Vashishta (force field) predicts that alpha-quartz SiO₂ (space group P3₂21, #154) (-1.2% biaxial strain in the (0001) plane) has a cell volume per atom of 12.4 Å³/atom. As measured, unstrained SiO2 (P3121) has a volume of 12.56 Å³/atom (diffraction).
r²SCAN gives SnZrO3 (space group Pm-3m) a cell volume per atom of 14.3 Å³/atom.
PET-OMAD-S (machine-learned potential) predicts that Y2Sc3N5 (space group C2/m) (-1.5% uniaxial strain along [100]) has a cell volume per atom of 12.3 Å³/atom.
revPBE gives Ta₃N₅ (space group Cmcm, #63) a cell volume per atom of 13.1 Å³/atom. When it is measured, the volume is 12.82 Å³/atom (diffraction).
PBE+D3(BJ) predicts that SbVS₄ (space group P3m1, #156) (-1% biaxial strain in the (0001) plane) has a cell volume per atom of 19.6 Å³/atom.
PET-MAD-S 1.6 (machine-learned potential) gives Pb3Sn2S5 (space group C2/m) a cell volume per atom of 26.0 Å³/atom.
PBEsol gives CaMg₁₄Zr (space group P6̄m2, #187) a cell volume per atom of 23.3 Å³/atom.
PBEsol gives ZnCdHgSe3 (space group P3m1) a cell volume per atom of 26.4 Å³/atom.
PBE gives Nb₃W₃Zn₄ (space group Amm2, #38) a cell volume per atom of 15.8 Å³/atom.
MACE-MPA-0 (machine-learned potential) gives Na₂OsO₄ (space group P6̄2m, #189) (-3.6% biaxial strain in the (0001) plane) a cell volume per atom of 11.8 Å³/atom.
Buckingham (force field) gives TiO2 (space group Pnma) (+1.5% biaxial strain in the (010) plane) (remark: doubtful: it relaxed to a cell whose proportions differ from the given one's by over 8%) a cell volume per atom of 17.6 Å³/atom. In experiments on unstrained TiO2 (P42/mnm), the volume is 10.38 Å³/atom (diffraction).
PBEsol gives NaLiW2O4 (space group C2/m) (+1.5% uniaxial strain along [010]) a cell volume per atom of 10.0 Å³/atom.